Simulation summary

SiGe (Pmma) | optB88-vdW | volume per atom 22 Å³/atom
IrSF (R3m, rhombohedral) | optB88-vdW | volume per atom 16 Å³/atom
Ta₂ZrHfSi₂ (I4mm, tetragonal) | PET-MAD-S 1.6 (machine-learned potential) | volume per atom 18 Å³/atom
CuIn2 (Fm-3m) | HISS | volume per atom 21 Å³/atom
Y₃MgC (Pm-3m, cubic) | PBEsol | volume per atom 24 Å³/atom
chalcopyrite CuBS₂, +2% biaxial strain in the (110) plane | PET-OMat-S (machine-learned potential) | volume per atom 15 Å³/atom
AlB₂N₃ (P3m1, trigonal), -1% biaxial strain in the (11-20) plane | PBEsol | volume per atom 7 Å³/atom
15R-silicon carbide (R3m, rhombohedral), +0.8% uniaxial strain along [11-20] | PBEsol | volume per atom 10 Å³/atom [measured: unstrained SiC (P3m1): volume 10.34 Å³/atom (diffraction)]
CaKI₂Br (P1, triclinic), +2% biaxial strain in the (001) plane | r2SCAN | volume per atom 43 Å³/atom
Mg₄PbS₃Se₂ (C2/m, monoclinic) | SOGGA | volume per atom 20 Å³/atom
AgK₄Cl₅ (R-3m, rhombohedral) | PBEsol+D3 | volume per atom 27 Å³/atom
Ti3Au2 (I4/mmm) | SevenNet-l3i5 (machine-learned potential) (remark: doubtful: it relaxed to a cell whose proportions differ from the given one's by over 8%) | volume per atom 17 Å³/atom